Computed values

NbNaO3 (space group R3m) by GGA-PBE -> static dielectric constant κ 53.4 [experiment: NbNaO3 (Pbcm): static permittivity 600 (single crystal)]
Ta2O5 (space group Cmmm) by GGA-PBEsol -> static dielectric constant κ 112.7 [experiment: Ta2O5 (amorphous): static permittivity 23]
beta-Li3N (space group P63/mmc) by GGA-PBEsol -> static dielectric constant κ 13.1 [experiment: Li3N (P6/mmm): static permittivity 10.5 (in the basal plane, infrared reflectivity)]
ZrHfO4 (space group I-4m2), under +4.5% shear between [110] and [001] by r2SCAN+D3(BJ)-ATM -> static dielectric constant κ 13.8 [experiment: Hf0.5Zr0.5O2 (alloy): static permittivity 61 (10 nm film, 1 kHz, zero bias, oxygen-deficient (0.1 s ozone dose), mixed orthorhombic/tetragonal, small-signal capacitance)]
AlInP2 (space group P-4m2), under biaxial strain of +0.5% in the (001) plane by GGA-PBE -> static dielectric constant κ 12.3
Co4Zr4Sb3P (space group P-43m) by GGA-PBE (remark: doubtful) -> static dielectric constant κ 28.7
tetragonal HfO2, uniaxial strain ε = +1% along [001] by GGA-PBEsol -> static dielectric constant κ 71.3 [experiment: HfO2 (phase not stated): static permittivity 25 (gate dielectric)]
KLi2PS4 (space group I-42m) by GGA-PBE -> static dielectric constant κ 7.5
PbFCl-type BaFI, uniaxial strain ε = -0.75% along [110] by r2SCAN meta-GGA -> static dielectric constant κ 9.1 [experiment: unstrained BaFI (P4/nmm): static permittivity 8.8]
Ag3VO4 (space group C2/c), -2.25% biaxial strain in the (001) plane by GGA-PBEsol (remark: doubtful) -> static dielectric constant κ 12.2 [experiment: unstrained Ag3VO4 (C2/c): static permittivity 13 (polycrystal, 92% dense, 298 K, AC impedance spectroscopy)]
ZnMgO2 (space group Pmn21), under biaxial strain of +1% in the (001) plane, other dimensions fixed by GGA-PBEsol -> static dielectric constant κ 7.6
wurtzite CuI (space group P63mc), +3% uniaxial strain along [0001], other dimensions held by GGA-PBE (remark: doubtful) -> static dielectric constant κ 8.1 [experiment: unstrained CuI (F-43m): static permittivity 6.5 (experimental value quoted from Hanson et al.)]
wurtzite MgTe (space group P63mc), started as Cmc21 by GGA-PBE -> static dielectric constant κ 8.0 [experiment: static permittivity 6.1 (β, wurtzite)]
zinc-blende CdS by GGA-PBE (remark: doubtful) -> static dielectric constant κ 10.3 [experiment: CdS (P63mc): static permittivity 9.4 (low frequency)]
SiSnGe2O8 (space group Cmmm) by GGA-PBEsol -> static dielectric constant κ 14.7
BaSrH4 (space group P4/mmm) by GGA-PBEsol (remark: doubtful) -> static dielectric constant κ 10.4